DFT (r2SCAN) predicts that PbSiGe2 [P3m1] has an electronic density of states near the Fermi level (within about 0.4 eV) of 0.139 states/eV per atom. DFT (r2SCAN) predicts that Hf3Zr2N5 [R-3m] (-1% uniaxial strain along [1-100]) has a cell volume per atom of 11.7 Å³ per atom. DFT (LDA) predicts that LiCd2 [P6/mmm, hexagonal] (in the LiAg2 lattice) has an electronic density of states near the Fermi level (within about 0.2 eV) of 0.232 states/eV per atom and an average electron speed at the Fermi level of 11.38 10⁵ m/s. HSEsol predicts that a sheet of MnTiCl6 (+2.4% biaxial strain in its plane) has a largest local spin magnetic moment μ_spin of 4.532 μ_B. AM05 predicts that a sheet of MgBr2 has a lowest zone-centre optic mode frequency (negative when imaginary) of 91.02 1/cm. SevenNet-0 (machine-learned potential) gives In2NP [R3m, rhombohedral] a cell volume per atom of 20.8 Å³ per atom. PBEsol0 gives Ge2Bi2Te5 [R3m, rhombohedral] (remark: doubtful: the step to a band edge, which was taken from another method's bands, may not hold here) a calculated minimum direct energy gap of 0.838 eV. DFT (LDA) gives PbZnO2 [R-3m, rhombohedral] (remark: doubtful: the gap is so narrow that the bands may be crossed or inverted) a calculated minimum direct energy gap of 0.256 eV. MACE-MPA-0 (machine-learned potential) predicts that YInAlN3 [Imm2, orthorhombic] has a ΔH_f of -0.76 eV/atom. PET-MAD-S 1.6 (machine-learned potential) gives ZnI2O6 [P2_1, monoclinic] (+1.5% (001) biaxial strain) an energy relative to the unstrained structure of 1.264 meV per atom and a direction-averaged in-plane stress σ_ip (positive for tension) of 0.891 GPa. DFT (PBE) gives Sn3Ge3Si2 [P3m1] a ΔH_f of 0.10 eV/atom. SevenNet-0 (machine-learned potential) gives ThAu2 [P6/mmm, hexagonal] (at 4.5 GPa) a cell volume per atom of 22.0 Å³ per atom. In experiments on ThAu2 (P6/mmm) at ambient pressure, the volume is 22.25 Å³/atom (diffraction). PET-OMat-S (machine-learned potential) gives Ga2AlP3 [P-3m1] a ΔH_f of -0.11 eV/atom. LDA+U gives K2SrC2O6 [R-3m] an elastic stiffness c33 of 66.35 GPa, an elastic stiffness c44 of 13.71 GPa, a ν_H of 0.337, a polycrystalline longitudinal elastic wave velocity v_l of 5.349 km s⁻¹, a transverse wave speed c_T in a polycrystalline solid of 2.655 km s⁻¹ and a Debye temperature Θ_D from the average sound velocity of 368.1 K. optB88-vdW gives CaPd2P2 [I4/mmm, tetragonal] an electronic density of states near the Fermi level (within about 0.2 eV) of 0.377 states/eV per atom. DFT (PBE) gives a 2D form of hafnium(IV) sulfide (uniaxial strain ε_yy = +3%, y in-plane and ⊥ shortest lattice vector) a valence band maximum below the vacuum level of 6.45 eV.